With MACE-MPA-0+D3(BJ) (machine-learned potential), we obtain for In2AlSb3 (P3m1) a volume of 33 Å³ per atom.
With PET-OMAD-S (machine-learned potential), we obtain for HfTiN2 (Pmmn) (+1.5% equibiaxial strain in (001), other strain components zero) an energy relative to the unstrained cell of 9.140 meV/atom and a mean in-plane stress, positive in tension of 8.851 GPa.
Calculations on W2Mo2Se5Te3 (P3m1) (-3% uniaxial strain along [11-20], other dimensions held) with rev-vdW-DF2 (remark: doubtful: the gap is so narrow that the bands may be inverted) yield a mean electron effective mass of 0.62 electron masses.
With PW91, we obtain for body-centered cubic silver a mean Fermi velocity of 13.72 10⁵ m/s.
Calculations on wurtzite gallium nitride (P6_3mc) ((0001)-plane biaxial strain: +3.6%) with Stillinger-Weber (force field) yield an energy relative to the unstrained cell of 36.63 meV/atom and a mean in-plane stress, positive in tension of 13.70 GPa.
Calculations on Ta2AgCu3 (P3m1) with EAM (force field) yield a volume of 15 Å³ per atom.
With optB86b-vdW, we obtain for Fe4RhCo3 (P4/mmm) (pressure: 3 GPa) a net magnetic moment of 2.1 μB per atom.
With DFT (r2SCAN), we obtain for brizziite (sodium antimonate) a mean electron effective mass of 0.41 electron masses.
With DFT-LDA, we obtain for In6GaAlP8 (Pm) a calculated smallest direct gap of 0.642 eV.
With DFT (r2SCAN), we obtain for Rh2O3(II)-type indium oxide (ε_[001] = -3.6%, uniaxial) (remark: doubtful) a hole mass (harmonic mean over directions) of 1.946 m_e.
With DFT (PBE), we obtain for TlAu3S2 (C2/m) a density of 8.752 g/cm³, a mean distance to the nearest neighbour of 2.481 Å, a lattice constant a of 18.19 Å, a lattice constant b of 4.498 Å, a lattice constant c of 8.340 Å and a β of the conventional cell of 107.1 °.
Experimentally, VPt2 (Immm) has a = 2.724, b = 8.302 Å (X-ray powder diffraction, on the paper's own axes). Calculations on MoPt2-type VPt2 (Immm) with DFT (PBEsol) yield a density of 17.24 g/cm³, a mean distance to the nearest neighbour of 2.673 Å, a lattice constant a of 2.706 Å, a lattice constant b of 3.784 Å, a lattice constant c of 8.300 Å and a mean distance from the Pt site to its 12 nearest neighbours of 2.721 Å.
Calculations on As4P3Cl3 (Pc) ((001)-plane biaxial strain: +0.75%) with PBE+D3 yield a mean electron effective mass of 0.51 electron masses.
With DFT (PBEsol), we obtain for titanium dioxide(B) (C2/m) ((001)-plane biaxial strain: -2%) a longest distance from Ti to its first shell of neighbours of 2.144 Å and a strain normal to the (001) plane of 1.772 %.
With DFT (PBE), we obtain for HfMoN2 (Imm2) (ε_[100] = -1.5%, uniaxial) a calculated band gap of 0.0 eV.
With PET-OMat-S (machine-learned potential), we obtain for In2GaAlSb4 (I-4) (remark: without LO-TO splitting) a highest zone-center phonon frequency of 289 cm⁻¹.
Calculations on PbSiS4 (P-4m2) with r²SCAN+rVV10 yield a formation energy of -0.3 eV per atom.
Calculations on MnSnTi2O6 (R3) (lattice fixed to that of MnCoTi2O6) with DFT (PBEsol) yield a mean distance to the nearest neighbour of 1.903 Å and a mean distance from the Sn site to its 6 nearest neighbours of 2.376 Å.
Calculations on Cs2PbF6 (Fm-3m) (at 2 GPa) with PBE+D3(BJ) yield a calculated smallest direct gap of 3.948 eV.
Calculations on MoC2 (I4/mmm) with DFT (PBEsol) yield a density of 7.355 g/cm³, a mean distance to the nearest neighbour of 1.672 Å, a lattice constant a of 3.046 Å, a lattice constant c of 5.839 Å and a mean distance from the C site to its 10 nearest neighbours of 2.322 Å.
Calculations on MgAu4Sn (F-43m) with DFT (PBE) yield a density of states within about 0.2 eV of the Fermi level of 0.363 states/eV per atom.
With rVV10, we obtain for B2NAs (P-6m2) a density of 3.288 g/cm³, a mean distance to the nearest neighbour of 1.772 Å, a lattice constant a of 3.069 Å, a lattice constant c of 6.845 Å and a mean distance from the As site to its 3 nearest neighbours of 1.772 Å.
With SevenNet-l3i5 (machine-learned potential), we obtain for Ni8As6BiSb (Fmm2) a volume of 16 Å³ per atom.
With PET-MAD-S 1.6+D3(BJ) (machine-learned potential), we obtain for Al4PAs3 (Pmm2) (remark: without LO-TO splitting) a highest zone-center phonon frequency of 420 cm⁻¹.
In the lab, Al0.2In0.8P (P63mc) shows a band gap of 1.8 eV (nanostructure, 300 K, broad cathodoluminescence peak assigned to the shell). Calculations on In4AlP5 (Imm2) ((100)-plane biaxial strain: -2.4%) with rVV10 yield a calculated smallest direct gap of 0.820 eV.
With DFT (PBE), we obtain for HfNbCN (R3m) (ε_[0001] = -1.5%, uniaxial) a volume of 12 Å³ per atom.
With DFT (PBE), we obtain for Ba3ZrSn2O9 (P4/mmm) (+2.4% biaxial strain in the (001) plane) a strain normal to the (001) plane of -1.284 %.
With DFT (r2SCAN), we obtain for Y3Sc4N7 (Cm) a lattice constant a of 14.45 Å, a lattice constant b of 3.311 Å, a lattice constant c of 8.126 Å, a density of 5.019 g/cm³, a mean distance to the nearest neighbour of 2.278 Å and a β of the conventional cell of 112.1 °.
With GFN1-xTB (tight binding), we obtain for W2TiMoSe8 (Pmm2) ((010)-plane biaxial strain: +1%) (remark: doubtful: it relaxed to a cell whose proportions differ from the given one's by over 8%) a volume of 19 Å³ per atom.
With DFT (PBE), we obtain for Pd2Ni3 (Immm) (treated as non-magnetic) (remark: doubtful) a density of states within about 0.4 eV of the Fermi level of 1.898 states/eV per atom.
Calculations on Cs2PbSnF6 (P4/mmm) with SevenNet-0 (machine-learned potential) yield a volume of 23 Å³ per atom.
Calculations on W2MoTaN4 (P3m1) (ε_[1-100] = -3.6%, uniaxial) with WC yield a calculated band gap of 0.0 eV.